Zn3P2S8 (P-4n2) | rev-vdW-DF2 | unit-cell parameter a: 7.758 Å | c-axis lattice parameter: 9.155 Å; vs expt.: a = 7.823, c = 9.053 Å (diffraction)